Q: What does optPBE-vdW give for orthorhombic Co₃Mo(100) surface (Pmmn, no. 59) (slab thickness = 8.0 Å)?
A: The magnetic moment per atom is 0.5 μ_B/atom.

Q: What does optB88-vdW give for monoclinic Co₅Cr (Cm, no. 8) (remark: doubtful)?
A: The electronic density of states near the Fermi level (within about 0.2 eV) is 1.181 states/eV per atom, the spin polarisation in the vicinity of the Fermi level is -10.01 % and the highest spin magnetic moment among all atomic sites is 1.110 μ_B.

Task: estimate the BEEF-vdW result for the (010) surface of CaLaIrCu (Amm2) (10.1 Å film).
Answer: electronic density of states near the Fermi level (within about 0.2 eV) 0.701 states/eV per atom

Task: estimate the r2SCAN result for tetragonal GaP(001) surface (P4₂/mnm, no. 136) (slab thickness = 7.7 Å).
Answer: electron affinity 4.0 eV
Experimentally, GaP (F-43m) has an electron affinity of 3.8 eV.

Task: estimate the HSE06 result for the (100) surface of CrB-type ScSi (Cmcm) (5.9 Å film).
Answer: work function φ 4.0 eV

Q: What does r2SCAN give for gold incorporated on the rhodium sublattice in tetragonal GaRh₂Hf (P4/mmm, no. 123) (substituted fraction x = 1/16)?
A: The lattice constant a is 4.180 Å, the unit-cell edge length c is 3.552 Å, the average distance from the dopant site to its 12 nearest neighbors is 2.853 Å and the change in average atomic volume is 1.216 %.

Task: estimate the r2SCAN result for a neutral mercury vacancy defect (site 1 of 3) in monoclinic ordered Hg₀.₆Zn₀.₄Te (Cm, no. 8) (30-atom host supercell).
Answer: theoretical widest band gap in the vicinity of the Fermi level 0.380 eV and theoretical highest occupied to lowest unoccupied eigenvalue gap 0.000 eV

Q: What does r2SCAN+D3(BJ) give for As substituting for Ta in 2H-TaS2 (P63/mmc) (1 in 8)?
A: The substitution energy E_sub is 4.7 eV.

Task: estimate the r2SCAN result for Sn substituting for Ge in Ba4Zn3Ge (Pmm2) (1 in 4).
Answer: substitution energy E_sub -0.2 eV

Q: What does r2SCAN give for chlorine incorporated on the selenium sublattice (next to 4 Zn) in orthorhombic ordered Cd₀.₂₅Zn₀.₇₅Se₀.₅Te₀.₅ (Pmm2, no. 25) (substituted fraction x = 1/8)?
A: The lattice constant a is 4.261 Å, the length of lattice vector b is 4.287 Å, the unit-cell edge length c is 12.02 Å, the average distance from the dopant site to its 4 nearest neighbors is 2.673 Å and the change in average atomic volume is 1.451 %.

Task: estimate the PBEsol result for Pb7Se6Te (C2/m).
Answer: formation energy from the elements -0.5 eV per atom

Q: What does r2SCAN+rVV10 give for molybdenum incorporated on the vanadium sublattice (site 1 of 4) in triclinic V₂O₃F₃ (P1, no. 1) (substituted fraction x = 1/12) (remark: doubtful: it includes the strain energy of another functional's geometry)?
A: The substitution energy E_sub is 1.5 eV.

Task: estimate the HSE06 result for monoclinic Zn₅Pd₆Fe(100) surface (C2/m, no. 12) (slab thickness = 19.6 Å) (remark: doubtful: it includes the strain energy of another functional's geometry).
Answer: surface energy γ 1.3 J m-2

Q: What does BEEF-vdW give for tetragonal In₆Co (P4/mmm, no. 123)?
A: The electronic density of states near the Fermi level (within about 0.4 eV) is 0.617 states/eV per atom.

Task: estimate the PBEsol result for the (10-10) surface of PdNi3 (R-3m) (4.4 Å film).
Answer: surface energy γ 2.2 J m-2

Q: What does MACE-MPA-0 (machine-learned potential) give for cubic CoRhMnTi (F-43m, no. 216)?
A: The lowest optical-branch frequency at the BZ center (negative for an imaginary mode) is 181.3 1/cm.